Q: What does r2SCAN, from the optical spectrum give for GeSbTe2 (space group R-3m)?
A: The plasma energy of the free electrons is 8.25 eV.

Task: estimate the DD-r2SCANH with spin-orbit coupling result for orthorhombic Sr<sub>2</sub>OBr<sub>2</sub> (space group Ibam).
Answer: calculated band gap 6.24 eV

Task: estimate the r2SCAN, averaged at 300 K result for MoTe3SeI (space group P-1).
Answer: mean hole mass 1.21 mₑ

Task: estimate the DFT (r2SCAN) result for orthorhombic NaSnAsTe (space group Pca2<sub>1</sub>).
Answer: formation energy -0.48 eV/atom

Task: estimate the hybrid DFT (HSE06) result for RaAc2Sn2GeO10 (space group P4/mmm).
Answer: net magnetic moment 0.00 μB/atom

Q: What does DFT (r2SCAN) give for rhombohedral Hg<sub>3</sub>Zn<sub>4</sub> (space group R-3m)?
A: The formation energy is 0.07 eV/atom.

Q: What does DFT (r2SCAN) give for Cs<sub>2</sub>AgSbCl<sub>6</sub> double perovskite (space group Fm-3m)?
A: The mean electron effective mass is 0.37 m_e.

Q: What does DFT (r2SCAN) give for tetragonal Na<sub>5</sub>Li<sub>2</sub>Hg (space group P4/mmm)?
A: The width of the hyperbolic range of photon energy is 0.00 eV, the chroma C* is 2, the lightness L* is 95, the redness a* is -1, the yellowness b* is 2 and the least plasma energy over polarisations is 5.50 eV.

Q: What does r2SCAN+rVV10 give for monoclinic BaPbCl<sub>4</sub> (space group P2<sub>1</sub>/m)?
A: The formation energy is -2.24 eV/atom.

Q: What does DFT-PBEsol give for trigonal Li<sub>2</sub>Pt<sub>3</sub>Al<sub>6</sub> (space group P-3m1)?
A: The net magnetic moment is 0.00 μB/atom.

Task: estimate the DFT-PBEsol result for cubic PdSnPo (space group P2<sub>1</sub>3).
Answer: formation energy -0.33 eV/atom

Task: estimate the Boltzmann equation in r2SCAN result for rhombohedral ordered Mg<sub>0.8</sub>Hg<sub>0.2</sub>O (space group R-3m) (temperature: 300).
Answer: mean lattice thermal conductivity at 300 K by the Boltzmann equation in r2SCAN 14.95 W/(m K), lattice thermal conductivity in r2SCAN at 300 K in the worst direction 6.98 W/(m K), ratio of the lattice thermal conductivity in r2SCAN at 300 K in the best direction to that in the worst 2.7, mean width of the phonons, as a share of their frequency, in r2SCAN at 300 K 1.1 % and share of the lattice thermal conductivity that is tunnelling between modes at 300 K by the Boltzmann equation in r2SCAN 4 %

Q: What does DFT (r2SCAN) give for cubic Pt<sub>4</sub>Zn<sub>3</sub>Ge<sub>3</sub>Si<sub>2</sub> (space group P-43m)?
A: The width of the hyperbolic range of photon energy is 0.00 eV, the chroma C* is 20, the lightness L* is 81, the redness a* is 5, the yellowness b* is 19 and the least plasma energy over polarisations is 5.94 eV.

Q: What does DFT (r2SCAN) give for CsRb2LuF6 (space group Fm-3m)?
A: The volume is 23.4 Å³/atom.

Task: estimate the DFT (r2SCAN) result for rhombohedral KBiTe<sub>2</sub> (space group R-3m).
Answer: mean electron effective mass 0.19 m_e

Q: What does DFT (r2SCAN) give for hexagonal W<sub>3</sub>SiP<sub>2</sub> (space group P-6m2) (spin polarization neglected)?
A: The formation energy is -0.32 eV/atom.

Q: What does DFT-PBEsol give for Li4Zn5Si3 (space group P-6m2) (wavelength: 633, thickness: 10)?
A: The least plasma energy over polarisations is 3.69 eV, the reflectance at 633 nm is 59 %, the plasmonic quality −ε1/ε2 at 633 nm is 0.00, the lightness L* is 83, the redness a* is 1 and the yellowness b* is -7.

Q: What does DFT-PBEsol give for PtAlGe (space group F-43m)?
A: The calculated band gap is 0.00 eV.

In experiments on CdCl2 (R-3m), the band gap is 6.4 eV (single crystal, near-normal-incidence reflectance).
Q: What does hybrid DFT (HSE06) give for CdCl2 (space group R-3m)?
A: The calculated band gap is 4.92 eV.

Q: What does an independent-particle absorption spectrum with spin-orbit coupling (r2SCAN, with HSE06's shift) give for trigonal HgAsO<sub>3</sub> (space group P-31m) (gap: HSE06, wavelength: 589, thickness: 500)?
A: The calculated height of the onset of absorption above the band gap with spin-orbit coupling is 0.34 eV, the refractive index at 589 nm with spin-orbit coupling is 2.09 and the birefringence at 589 nm with spin-orbit coupling is 0.338.

Q: What does an optimally tuned hybrid (PBE-based) give for tetragonal LaCd<sub>2</sub>SbO<sub>6</sub> (space group P4<sub>2</sub>/n)?
A: The tuned share of exact exchange at short range is 22.9 % and the spread of the Wannier function that it's tuned on is 1.11 Å².

Q: What does DFT (r2SCAN) give for tetragonal NaGaAl (space group P4/nmm)?
A: The density is 3.08 g/cm³, the energy above competing phases is 23 meV/atom and the states at Fermi level is 0.39 per eV per atom.

Task: estimate the DFT (r2SCAN) result for tetragonal LaPt<sub>2</sub>CdIn (space group I-4m2).
Answer: highest zone-centre line's slope with pressure 3.32 cm⁻¹ per GPa, highest zone-centre line's Grüneisen parameter 2.17, highest Raman-active line's slope with pressure 3.32 cm⁻¹ per GPa, least Grüneisen parameter of a zone-centre line above 50 cm⁻¹ 1.96 and bulk modulus under hydrostatic pressure 104 GPa

Q: What does DFT-PBEsol give for Zr7N (space group R-3)?
A: The lowest plasma frequency of any direction is 3.13 eV, the highest plasma frequency of any direction is 3.42 eV, the root-mean-square Fermi velocity is 2.54 10⁵ m/s, the resistivity times mean free path is 12.2 10⁻¹⁶ Ω m², the resistivity times mean free path, along the best axis is 11.6 10⁻¹⁶ Ω m² and the resistivity times mean free path, along the worst axis is 13.4 10⁻¹⁶ Ω m².